Calculated properties

Q: What does DFT-HSE06 give for AuAgBa₂As₂ in P6̄m2, #187?
A: The average DOS within approximately ±0.4 eV of the Fermi level is 0.032 states/eV per atom.

Q: What does DFT-HSE06 give for Al₅Cu₃NiCo(110) in P4mm, #99 (4.1 Å film)?
A: The magnetic moment is 0.19 μB per atom.

Task: estimate the MS-B86bl result for a neutral missing Na atom (site 2 of 2) in NaO in P6₃/mmc, #194 (32-atom cell, O-rich) (remark: doubtful: it includes the strain energy of another functional's geometry).
Answer: E_form 0.37 eV

Q: What does DFT-PBEsol give for NbHfCN in P3m1, #156?
A: The ΔE_f is -1.17 eV per atom.

Task: estimate the DFT-PBEsol result for a neutral missing Pt atom (site 4 of 4) in Pt₉Sc₂Y in P4/mmm, #123 (24-atom cell).
Answer: average DOS within approximately ±0.4 eV of the Fermi level 0.606 states/eV per atom

Task: estimate the DFT-r2SCAN result for Ga₅CoIr₆ in Immm, #71 (remark: doubtful: it includes the strain energy of another functional's geometry).
Answer: ΔE_f -0.40 eV per atom

Task: estimate the DFT-PBEsol result for CrCeS₃ in Pnma, #62 (remark: doubtful).
Answer: average DOS within approximately ±0.4 eV of the Fermi level 1.509 states/eV per atom and degree of spin polarisation around E_F -69.52 %

Q: What does PET-OMAD-S (machine-learned potential) give for neutral antisite Ti on the Pd sublattice (site 1 of 4) in Pd₉TiMg₂ in P4/mmm, #123 (48-atom cell, from the pure elements)?
A: The E_form is -0.66 eV.

Q: What does DFT-r2SCAN give for Mo₁₁HfGe₄ in Immm, #71 (close pair) (remark: doubtful)?
A: The E_int of the pair (< 0 for attraction) is 0.413 eV.

Q: What does HISS give for AlGa₅N₃As₃(101̄0) in P31m, #157 (5.3 Å film) (remark: doubtful: this k-mesh is coarse for a metal)?
A: The CBM depth below vacuum is 3.88 eV.

Task: estimate the DFT-PBEsol result for a neutral O interstitial in BaYSe2F in P4/mmm (30-atom cell, from the pure elements).
Answer: E_form -1.71 eV

Task: estimate the DFT-r2SCAN result for a Zn substitutional on In in thortveitite-type In₂Si₂O₇ (1 in 6).
Answer: energy of substitution 3.18 eV

Task: estimate the DFT-r2SCAN result for neutral antisite Fe on the Zr sublattice (14-fold site) in Ga₂FeZr₆ in P6̄2m, #189 (27-atom cell, from the pure elements) (remark: doubtful: the cells may be in different spin or electronic states, so their differences needn't come from the stated change).
Answer: E_form 0.72 eV

Q: What does vdW-DF3-opt2 give for a P substitutional on Se (site 2 of 3) in MoTiSe₃Te in P3m1, #156 (1 in 12)?
A: The energy of substitution is 1.03 eV.

Q: What does DFT-r2SCAN give for HfLa₄As₅(100) in I4, #79 (9.4 Å film)?
A: The work function is 3.07 eV.

Task: estimate the rigid-ion Morse (force field) result for tetragonal perovskite TiBaO₃ (remark: doubtful).
Answer: V/N 12.8 Å^3/atom
Measurements on it find a volume of 12.86 Å³/atom (diffraction).